We ran DFT (r2SCAN) on ZnTiTa in P4/nmm and found that its D_calc is 9.885 g/cm^3, its mean nearest-neighbour distance is 2.757 Å, its length of lattice vector a is 3.268 Å, its cell length c is 9.253 Å and its mean bond length between the Zn site and its 13 nearest neighbours is 2.909 Å. When TaTiCo6 in P4/mmm is calculated with DFT-PBEsol, the resistivity ρ at 300 K is 14.5 μΩ·cm. When Ta3Tl in P4/mmm is calculated with DFT (r2SCAN), the D_calc is 16.38 g/cm^3, the mean nearest-neighbour distance is 2.878 Å, the length of lattice vector a is 3.450 Å, the cell length c is 6.367 Å and the mean bond length between the Tl site and its 14 nearest neighbours is 3.149 Å. We ran DFT (LDA) on PtNO2F6 in Cmmm (at p = 6 GPa) and found that its near-Fermi-level density of states (DOS, window half-width ≈ 0.2 eV) is 0.705 states/eV per atom, its spin polarisation of the electronic states near the Fermi level is -42.19 % and its highest spin moment of any atom is 0.390 μ_B. We ran hybrid DFT (HSE06) on TiW2C2 in Immm and found that its elastic Debye temperature θ_D is 522.6 K. When Na2AcLaSe4 in P2/m (cell parameters taken from Na2AcYSe4) is calculated with DFT (r2SCAN) (remark: without LO-TO splitting), the highest phonon wavenumber at q = 0 (without LO–TO splitting) is 184 cm⁻¹. When bridgmanite (MgSiO3) in Pnma is calculated with rigid-ion Morse (force field), the wavenumber of the lowest-lying optical phonon at the Brillouin zone centre (negative if imaginary) is 172.2 cm⁻¹. We ran HSE06@PBE on vacancy-ordered double perovskite Rb2TeBr6 in Fm-3m and found that its calculated electronic band gap is 2.58 eV. Measurements on it find an optical gap of 2.0 eV (300 K, diffuse reflectance). When LiNi4Sb in F-43m is calculated with DFT-PBEsol (remark: without LO-TO splitting), the highest phonon wavenumber at q = 0 (without LO–TO splitting) is 381 cm⁻¹. We ran DFT-PBEsol on AgHg2InSe4 in Cm and found that its isotropic shear modulus μ (Hill approximation) is 13.66 GPa, its Hill-averaged Young's modulus is 37.29 GPa, its largest normal-mode wavenumber at the simulation cell's Brillouin-zone center is 208.3 cm⁻¹, its Poisson's ratio ν_H in the Hill approximation is 0.365, its longitudinal wave velocity of the polycrystalline aggregate is 3.037 km/s and its polycrystalline transverse sound velocity is 1.400 km/s. When BaZrS3 in Cmmm is calculated with DFT-PBEsol, the formation energy per atom is -1.86 eV/atom. We ran optB88-vdW on CoAl2 in Fm-3m and found that its wavenumber of the lowest-lying optical phonon at the Brillouin zone centre (negative if imaginary) is 267.0 cm⁻¹. We ran r2SCAN+SOC on Ca4Cu3AuGa2 in Cm ((001)-plane biaxial strain: +1%) and found that its V/N is 21.4 A^3/atom. When MoW2H3 in Cmcm is calculated with hybrid DFT (HSE06), the V/N is 8.7 A^3/atom. We ran PET-OMAD-S (machine-learned potential) on MgCdHgSe3 in Cm and found that its bulk modulus K is 48 GPa. We ran PBE0 on ScGa2AlN4 in P-4m2 ((110)-plane biaxial strain: -1%) and found that its calculated direct band gap is 4.575 eV.